rhombohedral Ga3RuCaLi [R3m, #160], +1.5% biaxial strain in the (0001) plane, other dimensions held by HISS+SOC -> calculated bandgap 0.00 eV
tetragonal ScLuSe2 [P4/mmm, #123] by DFT-PBEsol -> electronic density of states near the Fermi level (within about 0.2 eV) 0.531 states/eV per atom, average Fermi velocity 6.993 10⁵ m/s, G_VRH 38.00 GPa, VRH Young's modulus 100.2 GPa, single-crystal elastic constant C11 143.1 GPa, single-crystal elastic constant C12 110.7 GPa
tetragonal SnPt2Rh [P4/mmm, #123], +2.4% uniaxial strain along [110] by DFT-HSE06 -> frequency of the lowest Γ-point optical mode (negative values denote imaginary frequencies) 105.8 cm^-1
cubic AuSb [Fm-3m, #225] by SCAN+rVV10 -> electronic density of states near the Fermi level (within about 0.2 eV) 0.455 states/eV per atom, average Fermi velocity 13.65 10⁵ m/s
NiAs-type niobium monosulfide, +3% biaxial strain in the (10-10) plane by MACE-MPA-0 (machine-learned potential) -> volume per atom 16.1 Å3/atom [experiment: unstrained NbS (P63/mmc): volume = 15.42 Å³/atom (diffraction)]
orthorhombic Ni4PtMn [Cmmm, #65], +0.75% uniaxial strain along [100] by HSE12s -> magnetic moment per atom 1.44 μB/atom
tetragonal SnIrSc2 [P4/mmm, #123] by SevenNet-0 (machine-learned potential) (remark: without LO-TO splitting) -> top zone-centre optical mode 212 cm^-1
rhombohedral perovskite AlBiO3, +4.5% shear strain between [1-100] and [11-20] by DFT-r2SCAN (remark: without LO-TO splitting) -> top zone-centre optical mode 743 cm^-1
scheelite-type calcium molybdate [I41/a, #88], -1% biaxial strain in the (001) plane by RS-DDH -> calculated minimum direct band gap 5.783 eV [experiment: unstrained CaMoO4 (tetragonal scheelite, I41/a): band gap = 4.5 eV (single crystal, optical absorption)]
CuHg2AlTe4 [I-42m] by DFT (LDA) (remark: without LO-TO splitting) -> top zone-centre optical mode 309 cm^-1
MgHg3Se3Te [Pmm2] by rMS-RPBEl -> formation energy from the elements -0.43 eV per atom
orthorhombic Cd4SrSe2S3 [Immm, #71] by vdW-DF2 -> volume per atom 25.5 Å3/atom
trigonal Ir2BaO6 [P-31m, #162] by DFT-HSE06 -> calculated bandgap 0.00 eV
ZrTiAg [P4/mmm], on the lattice of ZrTiCu by DFT-r2SCAN -> ρλ product along [001] 22.30 10⁻¹⁶ Ω m²
trigonal RuInLiH6 [P312, #149] by r2SCAN+D3(BJ)-ATM -> frequency of the lowest Γ-point optical mode (negative values denote imaginary frequencies) 82.29 cm^-1, mean electronic dielectric constant ε_∞ 4.973, orientationally averaged refractive index in the long-wavelength limit 2.230, refractive index difference n_e − n_o -0.504
IrRhZnSn [F-43m] by DFT-PBEsol -> volume per atom 15.0 Å3/atom
monoclinic BiAl2SbTe4 [P2/m, #10] by DFT-HSE06 -> frequency of the lowest Γ-point optical mode (negative values denote imaginary frequencies) -56.45 cm^-1
triclinic CdAgCuSiSe2Te2 [P1, #1] by PBEsol0 -> transverse wave speed c_T in a polycrystalline solid 1.896 km/s, θ_D from the mean sound velocity 214.3 K
orthorhombic SnCuYSe3 [Ama2, #40] by DFT-r2SCAN -> ε_s 21.5
AuBiS2 [R-3m], +0.75% biaxial strain in the (0001) plane by DFT-HSE06 -> frequency of the lowest Γ-point optical mode (negative values denote imaginary frequencies) 35.75 cm^-1
orthorhombic Al2TiMg5 [C222, #21] by SCAN -> electronic density of states near the Fermi level (within about 0.4 eV) 0.479 states/eV per atom, spin polarization around the Fermi energy -4.29 %, maximum local spin moment 1.443 μB
monoclinic AlLi3Ba2 [Cm, #8], on the lattice of Ba2Zn3Al by DFT-HSE06 -> calculated bandgap 0.00 eV
wurtzite GaSb [P63mc] by DFT-r2SCAN -> volumetric mass density 5.516 g/cm3, average nearest-neighbor distance 2.652 Å, a-axis lattice constant 4.322 Å, unit-cell parameter c 7.127 Å, minimum pair distance r_min around Ga sites 2.652 Å [experiment: GaSb (F-43m): density = 5.6137 g/cm³ (single crystal, 298 K)]
tetragonal Ga2AlPAs2 [I-4m2, #119] by SevenNet-l3i5 (machine-learned potential) -> single-crystal elastic constant C44 43.66 GPa, Poisson's ratio (Voigt–Reuss–Hill average) 0.284, Vickers hardness (empirical model) 5.085 GPa, longitudinal sound velocity v_l (polycrystalline) 5.124 km/s, transverse wave speed c_T in a polycrystalline solid 2.814 km/s, θ_D from the mean sound velocity 330.3 K